First-principles data

TiAu4 (#12) by GGA-PBEsol -> lattice parameter a 9.132 Å, cell length b 3.955 Å, cell length c 6.457 Å
GaTi (#166) by r²SCAN -> lattice parameter a 4.456 Å, cell length c 5.460 Å, density ρ 6.239 g cm⁻³, mean nearest-neighbor separation 2.729 Å, mean separation ⟨d⟩ between gallium and its 8 closest neighbors 2.729 Å
RhCoAl2 (#123), Zn_Co, doped with 12.5% zinc by GGA-PBE -> lattice parameter a 2.963 Å, cell length c 5.822 Å, mean distance between the dopant and its 8 nearest neighbours 2.579 Å, change in cell volume per atom 1.440 %
Mo2SeTe3 (#187), Sb_Se, site fraction 1/6 by rev-vdW-DF2 -> lattice parameter a 3.495 Å, cell length c 27.36 Å, mean distance between the dopant and its 3 nearest neighbours 2.779 Å, change in cell volume per atom 0.174 %
Si8C7Ge (Pm), P substituting for Si (site 8 of 8), 6.25% P by GGA-PBE -> lattice parameter a 7.636 Å, cell length b 3.153 Å, cell length c 7.656 Å, mean distance between the dopant and its 3 nearest neighbours 1.895 Å, change in cell volume per atom -0.282 %
germanium triphosphide (GeP3) (#166) by GGA-PBEsol -> lattice parameter a 7.052 Å, cell length c 9.506 Å, density ρ 4.029 g cm⁻³, mean nearest-neighbor separation 2.296 Å, minimum interatomic distance 2.240 Å [experiment: a = 7.05, c = 9.932 Å (diffraction)]
silver (Ag), thin (001)-oriented layer, thickness: approx. 12 Å by LDA -> lattice parameter a 2.829 Å, mean nearest-neighbor separation 2.811 Å, vertical distance between the top and bottom atoms 9.951 Å
GeSb4Te4 (#164), Pb_Sb (6-fold site), site fraction 1/16 by GGA-PBE -> lattice parameter a 4.324 Å, cell length c 17.65 Å, mean distance between the dopant and its 6 nearest neighbours 3.204 Å, change in cell volume per atom 0.119 %